| Compound | Space group | Case | Theory | Calculated smallest direct gap [eV] | measured |
|---|---|---|---|---|---|
| Zn4SSe3 | #160 | - | LDA+U | 1.422 | - |
| PbO | #31 | - | DFT-r2SCAN | 2.179 | PbO (P4/nmm): smallest direct gap 2.84 eV (300 K, optical absorption) |
| AlB2N2P | P3m1 | - | HSEsol | 2.163 | - |
| In2AlAs3 | P3m1 | - | r²SCAN+D4 | 0.750 | - |
| Sr3W2O9 | #167 | - | HSE06@PBE | 5.120 | - |
| SiGe | #166 | +0.75% biaxial strain parallel to (0001) | DFT-HSE06 | 1.119 | - |
| SnSiC2 | P-4m2 | +3% biaxial strain in the (110) plane | GW (G0W0@PBE) | 2.423 | - |
| AlInN2 | R-3m | +0.75% uniaxial strain along [0001] | GW (G0W0@PBEsol) | 3.475 | Al0.5In0.5N (alloy, wurtzite, P63mc): optical gap 2.56 eV (film, sputtered on sapphire, degenerate n-type 10^20-10^21 cm-3, Burstein-Moss shifted) |